Calculated properties

orthorhombic silver sulfate (space group Fddd, no. 70) was studied in rVV10, where its cell volume per atom equals 14.1 Å³/atom. Experiment gives it a volume of 13.40 Å³/atom (diffraction).

Within vdW-DF-cx, ZrIr (space group Pm-3m, no. 221) is found to have a cell volume per atom of 17.5 Å³/atom. Experimentally, it has a volume of 18.26 Å³/atom (diffraction).

Fe3Si (triiron silicide) (space group Fm-3m, no. 225) was studied in HSE06+D3, where its cell volume per atom equals 11.6 Å³/atom. In experiments on it, the volume is 11.34 Å³/atom (diffraction).

K3SmAs2S8 (space group C2/c) was studied in rVV10, where its cell volume per atom equals 27.4 Å³/atom. When it is measured, the volume is 27.49 Å³/atom (220 K, diffraction).

Within RPBE, Ba2CuTeO6 (space group C2/m) (remark: it relaxed far from the starting structure) is found to have a cell volume per atom of 16.0 Å³/atom. When Ba2CuTeO6 (I4/m) is measured, the volume is 13.50 Å³/atom (diffraction).

NaNO2 (sodium nitrite) (space group Imm2, no. 44) was studied in PBEsol, at 300 K with vibrations, on the crystal relaxed again in that, where its cell volume per atom equals 14.0 Å³/atom. When it is measured, the volume is 13.83 Å³/atom (diffraction).

hexagonal close-packed magnesium was studied in DFT-LDA, where its cell volume per atom equals 21.6 Å³/atom. When Mg (P63/mmc) is measured, the volume is 23.24 Å³/atom (diffraction).

Within vdW-DF3-opt2, rhombohedral SbI3 (space group R-3) is found to have a cell volume per atom of 40.5 Å³/atom. As measured, SbI3 (R-3) has a volume of 42.20 Å³/atom (diffraction).

Sr2SnSe5 (space group P21212) was studied in B3LYP, where its cell volume per atom equals 29.5 Å³/atom. Measurements on it find a volume of 26.77 Å³/atom (293 K, diffraction).

RuIn3 (space group P42/mnm, no. 136) was studied in hybrid DFT (HSE06), where its cell volume per atom equals 22.3 Å³/atom.

L12-ordered Fe3Pt was studied in B3LYP, where its cell volume per atom equals 13.9 Å³/atom. As measured, it has a volume of 12.97 Å³/atom (diffraction).

Within MACE-MPA-0 (a learned potential that was trained on PBE), at its own relaxed structure and not DFT's, CrB-type nickel monoboride is found to have a cell volume per atom of 7.9 Å³/atom. In the lab, it shows a volume of 8.02 Å³/atom (diffraction).

MnPt (platinum manganese) (space group P4/mmm, no. 123) was studied in r²SCAN+D3, where its cell volume per atom equals 14.5 Å³/atom. Measurements on it find a volume of 14.66 Å³/atom (diffraction).

KIn(TeO3)2 (space group Pnma, no. 62) was studied in B3LYP, where its cell volume per atom equals 17.6 Å³/atom. In the lab, it shows a volume of 16.01 Å³/atom (298 K, diffraction).

Within BLYP, Nd2Zr2O7 (space group Fd-3m) is found to have a cell volume per atom of 14.6 Å³/atom. As measured, it has a volume of 13.86 Å³/atom (diffraction).

Within r²SCAN+rVV10, hexagonal MnPtGa (space group P63/mmc) is found to have a cell volume per atom of 14.9 Å³/atom. As measured, it has a volume of 15.08 Å³/atom (diffraction).

Cu2ZnGeSe4 (space group I-4) was studied in r²SCAN+rVV10, where its cell volume per atom equals 21.5 Å³/atom. When Cu2ZnGeSe4 (I-42m) is measured, the volume is 21.73 Å³/atom (diffraction).

Tl3AsSe3 (thallium arsenic selenide) (space group R3m, no. 160) was studied in revTPSS, where its cell volume per atom equals 28.6 Å³/atom. Measurements on it find a volume of 28.50 Å³/atom (diffraction).

Within r²SCAN0, CsCl-type LuPd (space group Pm-3m) is found to have a cell volume per atom of 20.1 Å³/atom. In the lab, LuPd (Pm-3m) shows a volume of 20.04 Å³/atom (diffraction).

chalcopyrite AgFeSe2 (space group I-42d) was studied in BEEF-vdW, where its cell volume per atom equals 25.1 Å³/atom.

Within LAK, Ba6BiB3S12 (space group P21/c) is found to have a cell volume per atom of 27.0 Å³/atom. In the lab, it shows a volume of 25.68 Å³/atom (293 K, diffraction).

L10 titanium aluminide was studied in rev-vdW-DF2, where its cell volume per atom equals 16.0 Å³/atom.

fluorite-type lutetium dihydride (space group Fm-3m, no. 225) was studied in HSEsol, where its cell volume per atom equals 10.3 Å³/atom. When it is measured, the volume is 10.62 Å³/atom (diffraction).

SrAl2O4 (space group P21) was studied in revPBE, where its cell volume per atom equals 14.5 Å³/atom. In experiments on it, the volume is 13.71 Å³/atom (diffraction).